DFT results

triclinic Ca₂H(BH₄)₃ (No. 1) by DFT-r2SCAN → ρ 1.07 g cm⁻³, energy above the convex hull of competing phases 31 meV atom⁻¹, atomisation energy per atom 3.35 eV/atom
cubic Li₂CoS₂ (No. 216) by DFT-r2SCAN → ρ 2.70 g cm⁻³, atomisation energy per atom 3.82 eV/atom
rhombohedral PbMn₂GeO₆ (No. 146) by r2SCAN+rVV10 → magnetization M 0.00 μ_B/atom
monoclinic K₂MnO₃ (No. 15) by r2SCAN+U → energy above the convex hull of competing phases 43 meV atom⁻¹
monoclinic K₄Fe(CN)₅ (No. 8) by DFT-r2SCAN → V/N 20.3 Å3/atom
L12 YPt₃ by DFT-PBE → G-modulus 71.2 GPa, Young modulus 188 GPa
monoclinic H₄POI (No. 8) by r2SCAN+D4 → E_form -0.43 eV/atom
monoclinic RbInCrF₄ (No. 8) by r2SCANh → calculated band gap 2.94 eV
Cs2In2Br5Cl (I4mm) by r2SCAN+rVV10 → V/N 36.2 Å3/atom
cubic CuBeAs (No. 216) by r2SCAN+rVV10 → calculated band gap 0.63 eV
tetragonal Li₂CaSnS₄ (No. 121) by DFT-r2SCAN → calculated minimum direct band gap 2.97 eV
tetragonal Ta₄W₃ (No. 139) by DFT-r2SCAN → V/N 17.0 Å3/atom
orthorhombic Zr₆Ti₇B₁₆ (No. 71) by DFT-r2SCAN → maximum on-site magnetic moment 0.13 Bohr magnetons, saturation magnetization 0.03 T, abs((N_↑ − N_↓)/(N_↑ + N_↓)) at E_F 12 %, energy advantage of parallel spin alignment over the best alternative arrangement 5 meV per magnetic atom
hexagonal KTl (No. 189) by DFT-r2SCAN → ρ 4.49 g cm⁻³, energy above the convex hull of competing phases 40 meV atom⁻¹, atomisation energy per atom 1.61 eV/atom, N(E_F) 0.41 per eV per atom
orthorhombic Na₂BaWO₅ (No. 40) by DFT-r2SCAN → incompressibility 53 GPa
PbSnS2 (Pmn21) by optB86b-vdW → magnetization M 0.00 μ_B/atom
orthorhombic Cs₂SiAs₂ (No. 72) by HSEsol → calculated band gap 1.75 eV
triclinic CaMg₃CdTe₅ (No. 1) by HSEsol → calculated minimum direct band gap 2.98 eV, ρ 4.08 g cm⁻³, energy above the convex hull of competing phases 74 meV atom⁻¹
tetragonal Sr₂CoFeO₆ (No. 136) by r2SCAN+U → magnetization M 0.70 μ_B/atom [lab value: SrFe0.5Co0.5O3 (alloy, Pm-3m): saturation moment per atom 0.6 μB]
hexagonal RbVF₃ (No. 194) by DFT-r2SCAN → E_form -3.02 eV/atom
tetragonal ThFe₈Al₄ (No. 139) by DFT-r2SCAN → magnetization M 1.47 μ_B/atom
Gd2GeBr2 (P-3m1) by r2SCAN+rVV10 → magnetization M 0.00 μ_B/atom
MnAu4 (Pnma) by DFT-PBE → maximum on-site magnetic moment 4.05 Bohr magnetons, saturation magnetization 0.56 T, abs((N_↑ − N_↓)/(N_↑ + N_↓)) at E_F 21 %, energy advantage of parallel spin alignment over the best alternative arrangement 27 meV per magnetic atom [lab value: MnAu4 (I4/m): ordered moment 4.15 μB (for Mn); MnAu4 (Ni4Mo type, I4/m): saturation moment per atom 0.83 μB (0 K, ordered state)]
tetragonal HgAu₂I₄ (No. 88) by DFT-PBE → magnetization M 0.00 μ_B/atom
NOI (C2/m), start: r²SCAN by GW (G0W0@r2SCAN) → calculated band gap 1.86 eV
hexagonal Laves phase HfAl₂ by DFT-r2SCAN → E_form -0.51 eV/atom
rhombohedral KFe₂AsO₅ (No. 146) by DFT-r2SCAN → E_form -1.60 eV/atom
trigonal Mg₂CdF₆ (No. 162) by DFT-r2SCAN → E_form -3.36 eV/atom
Mg3V2O5 (R-3m) by DFT-r2SCAN → magnetization M 0.00 μ_B/atom
TiPtGa (P63/mmc) by DFT-r2SCAN → V/N 15.3 Å3/atom
trigonal CdHfTeO₆ (No. 163) by r2SCANh → calculated minimum direct band gap 4.36 eV, calculated E_g^SOC 4.37 eV, ρ 7.84 g cm⁻³, energy above the convex hull of competing phases 64 meV atom⁻¹
Mg2BN2Cl (C2/m) by DFT-r2SCAN → V/N 16.4 Å3/atom [lab value: Mg2BN2Cl (Pbca): volume 14.26 Å³/atom (diffraction)]